r2SCAN run on monoclinic ordered W₀.₂₅Mo₀.₇₅N (space group C2/m), +1% [001] uniaxial strain finished: D(E) averaged from about 0.2 eV below to about 0.2 eV above EF = 0.407 states/eV per atom, strain energy per atom = 1.375 meV per atom, σ_uniaxial (tensile > 0) = 4.620 GPa
r2SCAN run on Mg2Sn2SiO8 (space group C2/m) finished: cell volume per atom = 11.3 Å3/atom
r2SCAN run on hexagonal AlAgNb₄C₂ (space group P-6m2) finished: cell volume per atom = 14.9 Å3/atom
MACE-MPA-0 (machine-learned potential) run on orthorhombic InB₃P₂Sb₂ (space group Cmm2) (remark: doubtful: it relaxed to a cell whose proportions differ from the given one's by over 8%) finished: bulk modulus B0 = 95 GPa
N12 run on tetragonal LuSbO₄ (space group I4₁/amd) finished: E_onset (α = 10 μm⁻¹) = 3.562 eV, reflectivity at 589 nm = 13.42 %, index of refraction at 589 nm = 2.156, extinction coefficient at 589 nm = 0.000, index of refraction at 193 nm = 2.326, extinction coefficient at 193 nm = 0.680
MS1 run on trigonal LiCsTeSe (space group P3m1) finished: ΔEf = -0.84 eV atom⁻¹
r2SCAN+rVV10 run on trigonal InSb₄S₇ (space group P-3m1) finished: D(E) averaged from about 0.4 eV below to about 0.4 eV above EF = 0.243 states/eV per atom
LDA run on PdCuSn (space group P4/nmm) finished: D(E) averaged from about 0.2 eV below to about 0.2 eV above EF = 0.418 states/eV per atom
vdW-DF-C09 run on wurtzite-derived Mg₂PN₃ finished: calculated energy gap = 3.77 eV [experiment: band gap 5.3 eV (powder, N K-edge X-ray emission and absorption spectroscopy)]
HSE06+D3 run on C3H5N9 (space group P-1), -3% biaxial strain in the (001) plane finished: calculated energy gap = 4.66 eV
LDA run on rhombohedral Sn₂Si₅C₄Ge₃ (space group R3m), at 1 GPa finished: D(E) averaged from about 0.4 eV below to about 0.4 eV above EF = 0.191 states/eV per atom
SevenNet-l3i5 (machine-learned potential) run on rhombohedral CuGeO₃ (space group R3c) finished: lowest ω_opt(Γ) (< 0 if imaginary) = 81.46 cm^-1
optB88-vdW run on monoclinic Cd₂MgTe₃ (space group C2), under +1.5% shear between [100] and [010] finished: hole effective mass mh* harmonically averaged over directions = 0.390 m_0
TM run on Hf3ZrS6Se2 (space group C2/m) finished: hole effective mass mh* harmonically averaged over directions = 0.325 m_0
PBEsol run on Mn3Si (space group Pm-3n), spins ferromagnetic finished: total magnetic moment per atom = 0.40 μB per atom
r2SCAN run on NbCoSi (space group Imma) finished: cell volume per atom = 12.8 Å3/atom
HSE06 run on CdPbMg2O4 (space group Pmm2) finished: E_onset (α = 10 μm⁻¹) = 3.535 eV, reflectivity at 589 nm = 12.37 %, index of refraction at 589 nm = 2.085, extinction coefficient at 589 nm = 0.000, index of refraction at 193 nm = 1.942, extinction coefficient at 193 nm = 0.974
PET-OMat-S (machine-learned potential) run on tetragonal Ni₄Pt₄Mo (space group I4/mmm) finished: ΔEf = -0.11 eV atom⁻¹
AM05 run on orthorhombic BiAgSb₂Te₄ (space group Pmmm) (remark: doubtful: it includes the strain energy of another functional's geometry) finished: energy relative to the ordered I4/mmm structure = -4.616 meV per atom
rMS-RPBEl run on L12 TiPd3 (space group Pm-3m), -3.6% uniaxial strain along [111], other dimensions held finished: D(E) averaged from about 0.2 eV below to about 0.2 eV above EF = 0.378 states/eV per atom, ⟨vF⟩ = 2.602 10⁵ m/s, strain energy per atom = 23.99 meV per atom, σ_uniaxial (tensile > 0) = -14.99 GPa
LDA run on monoclinic TiSeS₄ (space group P2/m), (100) biaxial strain, ε = -1.2% (remark: doubtful: it relaxed to a cell whose proportions differ from the given one's by over 8%) finished: strain energy per atom = 2.922 meV per atom, ⟨σ∥⟩ (tension positive) = -2.113 GPa
rev-vdW-DF2 run on monoclinic PdMnSeS₃ (space group Cm) finished: largest local magnetic moment (spin contribution) = 2.642 μB
r2SCAN run on cubic PtTi₃ (space group Pm-3n) finished: a = 5.027 Å, D_calc = 8.853 g cm⁻³, average nearest-neighbor distance = 2.588 Å [experiment: a = 5.034 Å (A15)]
r2SCAN+D3(BJ) run on HSbTe2 (space group C2/m) finished: E_onset (α = 10 μm⁻¹) = 1.639 eV, reflectivity at 589 nm = 47.08 %, index of refraction at 589 nm = 4.630, extinction coefficient at 589 nm = 1.816, index of refraction at 193 nm = 1.151, extinction coefficient at 193 nm = 1.341
PBEsol run on MnCu4Hg5 (space group P4/mmm), -1.2% biaxial strain in the (001) plane finished: D(E) averaged from about 0.2 eV below to about 0.2 eV above EF = 0.385 states/eV per atom, spin polarization near EF = -23.71 %, largest local magnetic moment (spin contribution) = 3.670 μB, ⟨σ∥⟩ (tension positive) = -0.750 GPa
PBEsol run on tetragonal AlCr₅Si₄ (space group P4/mmm) finished: cell volume per atom = 11.9 Å3/atom
EAM (force field) run on rhombohedral PbCu₃ (space group R-3m) finished: bulk modulus B0 = 176 GPa
SevenNet-0 (machine-learned potential) run on orthorhombic Cs₂SeS₂ (space group Cmc2₁) (remark: without LO-TO splitting) finished: highest phonon wavenumber at q = 0 (without LO–TO splitting) = 341 cm^-1
PBE0@PBE run on InSe, 2D form, uniaxial Δa/a0 = +1.6% at fixed transverse dimensions, with a the shortest lattice vector finished: calculated minimum direct energy gap = 2.776 eV
PET-MAD-S 1.6 (machine-learned potential) run on tetragonal CuLaF₄ (space group P4/mmm) finished: lowest ω_opt(Γ) (< 0 if imaginary) = -82.56 cm^-1
MACE-MPA-0 (machine-learned potential) run on monoclinic In₂Ru₈TiSc₅ (space group P2/m) finished: lowest ω_opt(Γ) (< 0 if imaginary) = 91.24 cm^-1
PBEsol+DMFT run on tetragonal Ti₅Se₄ (space group I4/m) finished: maximum dynamically screened moment of a d shell in the paramagnetic state = 0.242 μB, instantaneous d-shell moment (maximum over sites) = 1.649 μB, quasiparticle mass renormalisation = 1.286